Simulation summary

Calculations on Pd2NiIn (P4/mmm) with WC yield an elastic constant C11 of 213.8 GPa, an elastic constant C12 of 139.5 GPa, an elastic constant C13 of 154.5 GPa, an elastic constant C33 of 222.2 GPa, an elastic constant C44 of 88.75 GPa and a Poisson's ratio (Hill average) of 0.345. Calculations on NbCrB2 (Amm2, No. 38) with RPA@r2SCAN yield a formation energy of -0.59 eV/atom. Calculations on URhAl (P-62m, No. 189) (uniaxial [0001] strain of +1.5%) with TM yield a net magnetic moment of 0.67 μB/atom. Measurements on unstrained URhAl (P-62m) find a saturation moment per atom of 0.35 μB (single crystal, 2 K, SQUID magnetometry). Calculations on ScInCS (P2/m, No. 10) with r²SCAN yield a shortest distance from S to its first shell of neighbours of 2.681 Å and a longest distance from S to its first shell of neighbours of 2.792 Å. With B1WC, we obtain for chalcopyrite AgInSe2 (I-42d) (+0.8% uniaxial strain along [001]) a calculated smallest direct gap of 0.857 eV and a median energy of the optical transitions of 4.950 eV. When unstrained AgInSe2 (chalcopyrite, I-42d) is measured, the band gap is 1.2 eV (298 K). With HSE, we obtain for yuanjiangite (AuSn) a density of states within about 0.2 eV of the Fermi level of 0.293 states/eV per atom and a mean Fermi velocity of 13.11 10⁵ m/s. Calculations on BeCdSnO4 (P-42c) with HSE yield a calculated band gap of 2.68 eV. Calculations on KAg3CdC6N6 (P312, No. 149) (+1% (0001) biaxial strain) with MS1 yield a mean electron effective mass of 0.62 m_e. With r²SCAN, we obtain for Ge5Si3C6 (Cm) (-2% biaxial strain in the (001) plane) a density of states within about 0.4 eV of the Fermi level of 0.097 states/eV per atom and a mean in-plane stress, positive in tension of -6.523 GPa. Calculations on chalcopyrite ZnGeAs2 (I-42d) (+1.6% uniaxial strain along [100]) with r²SCAN yield an energy relative to the unstrained cell of 1.461 meV/atom and a uniaxial stress, positive in tension of 1.314 GPa. With r²SCAN, we obtain for Ni9ZnSb2 (P4/mmm, No. 123) a calculated band gap of 0.00 eV. Calculations on Rh5PtNi4 (P3m1, No. 156) (uniaxial [0001] strain of -3.6%) with GGA-PBEsol (remark: doubtful) yield a mean transverse strain of 1.170 %. With GGA-PBEsol, we obtain for Ca3Sn2GeF18 (R32, No. 155) (at the lattice parameters of Sr3Sn2GeF18) a calculated band gap of 5.09 eV. Calculations on In5SnSb2AsTe (P1, No. 1) (+3% (001) biaxial strain) with r²SCAN yield a longest distance from Sb to its first shell of neighbours of 2.913 Å and a strain normal to the (001) plane of -2.604 %. Calculations on C16H4Cl4N4 (P-1, No. 2) (4 GPa) with MACE-MPA-0+D3(BJ) (machine-learned potential) (remark: doubtful: it relaxed to a cell whose proportions differ from the given one's by over 8%) yield a volume of 11.0 Å³/atom. In the lab, C16H4Cl4N4 (P-1) at ambient pressure shows a volume of 12.89 Å³/atom (296 K, diffraction). Calculations on 3C-SiC (F-43m, No. 216) (-1% (111) biaxial strain) with GFN1-xTB (tight binding) yield a hole mass (harmonic mean over directions) of 0.746 m_e, an energy relative to the unstrained cell of 3.530 meV/atom and a mean in-plane stress, positive in tension of -5.091 GPa. Measurements on unstrained SiC (3C, F-43m) find a hole mass of 0.45 m_e. With GGA-PBEsol, we obtain for KB2SbO6 (R-3, No. 148) a calculated band gap of 3.49 eV. With r²SCAN, we obtain for CrPt5 (P4/mmm, No. 123) (remark: doubtful) a formation energy of -0.14 eV/atom. Calculations on RuIr3Ni4Ge4 (P3m1, No. 156) (at the lattice parameters of RuCo3Ni4Ge4) with GGA-PBEsol yield a mean distance to the nearest neighbour of 2.379 Å and a mean distance from the Ir site to its first shell of neighbours of 2.594 Å. With r²SCAN, we obtain for BaCaNH (P63mc, No. 186) a volume of 19.3 Å³/atom. Calculations on Cu3AsS3Se (Cm, No. 8) with HSE12s (remark: doubtful) yield a calculated band gap of 0.59 eV. With HSE, we obtain for La2Ni2SnSiAs2 (P4mm) (+0.5% biaxial strain in the (001) plane) a volume of 21.6 Å³/atom. With GGA-PBEsol, we obtain for W5Al2C3 (R-3m, No. 166) (-1.5% (11-20) biaxial strain) a volume of 12.4 Å³/atom. Calculations on CeFeGe2 (Cmcm) with r²SCAN yield a volume of 18.2 Å³/atom.